First-principles data

compound, symmetry, case, functional, remark, theoretical VBM–CBM gap [eV], lab value
GaNbO4, P1, -, HSE06 hybrid DFT, -, 4.1, -
CoCu3Ni4, P4/mmm, on the lattice of CoPt3Ni4, DFT (PBEsol), -, 0.0, -
ReCu2Zn, P4/mmm, -, HSE12s, -, 0.0, -
V6RhPd, Pm-3, -, HSE06 hybrid DFT, -, 0.0, -
Mg2Ir3Ga, R-3m, -, DFT (PBEsol), -, 0.0, -
Zr3S3Se2Te, P3m1, -0.8% biaxial strain in the (0001) plane, rev-vdW-DF2, -, 0.0, -
ordered In0.6Ga0.4N, I-4m2, -, r²SCANh, -, 1.0, -
PbB2Te4, I422, -, HSE06 hybrid DFT, -, 1.4, -
CrFeIr2, Pmmm, +1% isotropic strain within the (001) plane, HSE06 hybrid DFT, -, 0.0, -
Nb3S, Pm-3n, -, HSE06 hybrid DFT, -, 0.0, -
BeTe, F-43m, -, mTASK, -, 3.3, band gap = 2.8 eV
Mg3BN3, P4/mmm, +1% isotropic strain within the (001) plane, HSE06 hybrid DFT, -, 1.2, -
NbCl5, P63/mmc, -, DFT-LDA, -, 2.5, NbCl5 (C2/m): band gap = 2.7 eV
HfZrTi2Ni4Si4, Cm, -, DFT (PBEsol), -, 0.0, -
Cd2SnS2Te, I4/mmm, same cell size and shape as Pb2SnS2Te, HSE06 hybrid DFT, -, 0.0, -
PrVOSe2, C2/m, -1% biaxial strain in the (001) plane, r2SCAN meta-GGA, -, 0.0, -
Ag2MnSiS4, I-42m, spins 120° spiral, B3LYP, -, 2.9, -
Se2Br, C2/m, -, GW (G0W0 from r²SCAN), -, 1.2, -
Cu2TiCl6, R3, -, HSE06+D3(BJ), -, 2.0, -
Cd3ZnS2Te2, R3m, -, DFT (PBEsol), doubtful: the gap is so narrow that the bands may be crossed or inverted, 0.1, -
D019 WCo3, P63/mmc, -, HISS, -, 0.0, -
Rb2CsNbO4, I-42m, +1.5% shear strain between [001] and [100], r2SCAN meta-GGA, -, 4.0, -
ordered Sc0.4In0.2Ga0.4N, C2/m, -, HSE06 hybrid DFT, -, 3.3, -
Li2CaAg2P2, R-3m, -, WC, -, 0.0, -
UIn3, Pm-3m, -, HISS, not the ground state, 0.0, "band gap = 0 eV (a metal, no gap)"
famatinite (Cu3SbS4), -, -, r²SCAN-L, -, 0.0, "band gap = 0.74 eV (famatinite, 298 K)"
RhCu3Al6, P3m1, -, AM05, -, 0.0, -
AgSbSe, Pnma, -, B3LYP, "doubtful: the run may have ended in a false, metastable or unconverged electronic or spin state", 0.3, -
Sr3As2, R-3c, -, HSE06 hybrid DFT, -, 1.5, -
Na3AlF6, I4/mmm, at 10 GPa, DD-PBE0, -, 12.1, -
NaLiMgZrSe4, P2/m, -, HSE06 hybrid DFT, -, 1.3, -
Pd6Se, R-3m, -1% strain applied along the [1-100] axis, DFT (PBEsol), -, 0.0, -